Simulation summary

We ran a Pourbaix diagram (r2SCAN, with tabulated energies of ions and oxides) on Hf3CaN4 [#166] (pH: 7) and found that its driving force to decompose in water at pH 7 and 0 V is 1.73 eV per atom, its share of its atoms other than O and H that dissolve or leave as gas at pH 7 and 0 V is 62 % and its volume of the solids with oxygen that it turns into at pH 7 and 0 V, over its own is 1.1.

When PdMg4Y [#51] (pH: 7) is calculated with a Pourbaix diagram (r2SCAN, with tabulated energies of ions and oxides), the driving force to decompose in water at pH 7 and 0 V is 3.51 eV per atom, the share of its atoms other than O and H that dissolve or leave as gas at pH 7 and 0 V is 83 % and the volume of the solids with oxygen that it turns into at pH 7 and 0 V, over its own is 0.0.

We ran a Pourbaix diagram (r2SCAN, with tabulated energies of ions and oxides) on Ir2LaB2 [#70] (pH: 7) and found that its driving force to decompose in water at pH 7 and 0 V is 1.61 eV per atom, its share of its atoms other than O and H that dissolve or leave as gas at pH 7 and 0 V is 60 % and its volume of the solids with oxygen that it turns into at pH 7 and 0 V, over its own is 0.0.

We ran a Pourbaix diagram (r2SCAN, with tabulated energies of ions and oxides) on Sr3Fe2O7 [I4/mmm] (pH: 7) and found that its driving force to decompose in water at pH 7 and 0 V is 0.53 eV per atom, its share of its atoms other than O and H that dissolve or leave as gas at pH 7 and 0 V is 100 % and its volume of the solids with oxygen that it turns into at pH 7 and 0 V, over its own is 0.0.